At the SCAN level, BaMgPt₂Zn in I-4m2 shows a volume per atom of 21.3 Å³ per atom.
According to vdW-DF2, PtNi3 in R-3m has a volume per atom of 13.6 Å³ per atom.
At the rev-vdW-DF2 level, TiTa₂WN₄ in P3m1 shows a volume per atom of 10.4 Å³ per atom.
According to MACE-MPA-0 (machine-learned potential), Na₂PdO₂ in Cmc2₁ has a volume per atom of 13.6 Å³ per atom.
According to DFT (r2SCAN), Ag2Ga2S3Te in C2 (-3% biaxial strain in the (001) plane) has a volume per atom of 22.9 Å³ per atom.
At the DFT (r2SCAN) level, Mg2Zn3SSe4 in R3m shows a volume per atom of 23.4 Å³ per atom.
At the SevenNet-l3i5 (machine-learned potential) level, ordered Ga₀.₅Al₀.₅N in R-3m (at 16 GPa) shows a volume per atom of 8.6 Å³ per atom.
At the MACE-MPA-0 (machine-learned potential) level, Pb₂Hg₂ZnS₅ in I-4m2 shows a volume per atom of 28.7 Å³ per atom.
According to DFT (PBEsol), copper tantalum sulfide in P-43m has a volume per atom of 18.2 Å³ per atom.
According to DFT (PBEsol), ordered Mg₀.₅Cd₀.₅Te in Pmc2₁ has a volume per atom of 33.8 Å³ per atom.
At the DFT (PBEsol) level, Zn₃SnO in Pm-3m shows a volume per atom of 15.5 Å³ per atom.
At the DFT (r2SCAN) level, Sr₂ZnAl in R3m shows a volume per atom of 36.0 Å³ per atom.
At the HSEsol level, Al₄GaP₃Se₃ in Pmm2 shows a volume per atom of 22.0 Å³ per atom.
At the DFT (r2SCAN) level, IrPt2Fe in Pmmm (remark: not the ground state; doubtful) shows a volume per atom of 14.5 Å³ per atom.
According to rMS-RPBEl, L12 Pt3Sn in Pm-3m (-0.5% biaxial strain in the (111) plane) has a volume per atom of 16.0 Å³ per atom. Experiment gives unstrained Pt3Sn (Pm-3m) a volume of 16.00 Å³/atom (diffraction).
According to rVV10, InGa₂Te₂Se in Cm (+1.5% biaxial strain in the (001) plane) has a volume per atom of 32.3 Å³ per atom.